| compound | space group | method | volume [Å^3/atom] | lab value |
|---|---|---|---|---|
| monoclinic C$_{14}$H$_{10}$CdN$_{12}$S$_{2}$ | C2/c | r2SCAN+rVV10 | 12 | - |
| monoclinic Zr$_{2}$NiBi | P2$_{1}$/m | r²SCAN | 21 | - |
| Ni5B2 | C2/c | r²SCAN | 9 | - |
| tetragonal La$_{2}$Pt$_{3}$AuAl$_{4}$ | P$\bar{4}$m2 | r²SCAN | 20 | - |
| ZrAg5 | C2/m | r²SCAN | 18 | - |
| trigonal GaAmTeO$_{6}$ | P$\bar{3}$1c | r²SCAN | 13 | - |
| monoclinic La$_{6}$GeAs$_{3}$Cl$_{2}$ | C2/m | r2SCAN+rVV10 | 28 | - |
| orthorhombic Ti$_{4}$V$_{3}$Co$_{5}$ | Amm2 | r²SCAN | 13 | - |
| monoclinic SrBi(BO$_{3}$)$_{2}$ | C2/c | r²SCAN | 13 | - |
| tetragonal La$_{2}$Rh$_{5}$Zn$_{2}$In | P4/mbm | r²SCAN | 18 | - |
| orthorhombic Sr$_{3}$In$_{3}$Ga$_{2}$ | Cmcm | r²SCAN | 29 | - |
| monoclinic KTlFeBr$_{5}$ | C2/c | r2SCAN+U+rVV10 | 34 | - |
| cubic manganese(II) sulfate | F$\bar{4}$3m | r2SCAN+U | 22 | MnSO4 (Cmcm): volume = 12.09 Å³/atom (diffraction) |
| monoclinic Li$_{2}$FeO$_{3}$ | C2 | r2SCAN+U | 9 | - |
| rhombohedral CaScTe$_{2}$ | R$\bar{3}$m | r2SCAN+rVV10 | 28 | - |
| orthorhombic LaAgZn$_{2}$ | Pnma | r²SCAN | 21 | - |
| orthorhombic LaYIn$_{2}$ | Pmmm | r²SCAN | 29 | - |
| tetragonal BaPd$_{2}$As$_{2}$ | P4/nmm | r²SCAN | 21 | - |
| monoclinic Cu$_{2}$(SO$_{4}$)$_{3}$ | C2/c | r²SCAN | 13 | - |
| La2Pt4AgAl3 | P-4m2 | r²SCAN | 20 | - |
| monoclinic AgAu$_{5}$Sb$_{6}$ | C2/m | r²SCAN | 23 | - |
| Na5P3O10 | C2/c | r²SCAN | 13 | volume = 13.08 Å³/atom (diffraction) |
| tetragonal Ce$_{2}$ThO$_{6}$ | I4/mmm | r²SCAN | 14 | - |
| orthorhombic ScCu$_{6}$In$_{6}$ | Immm | r²SCAN | 17 | - |
| trigonal CoN$_{2}$F$_{2}$ | P$\bar{3}$m1 | r2SCAN+rVV10 | 14 | - |
| monoclinic AgF5Si | C2/c | r²SCAN | 13 | - |
| tetragonal Rb$_{4}$VTe$_{4}$ | P4$_{2}$/nmc | r2SCAN+rVV10 | 43 | - |
| monoclinic Ba$_{2}$YZrO$_{6}$ | C2/m | r²SCAN | 16 | - |
| Y3Rh2Si2 | Pbcm | r²SCAN | 20 | - |
| Mg2TaPt9 | P4/mmm | r²SCAN | 15 | - |
| triclinic Mg$_{4}$In$_{3}$Sn$_{2}$ | P$\bar{1}$ | r²SCAN | 24 | - |
| MnSn5Se6 | C2/m | r2SCAN+rVV10 | 26 | - |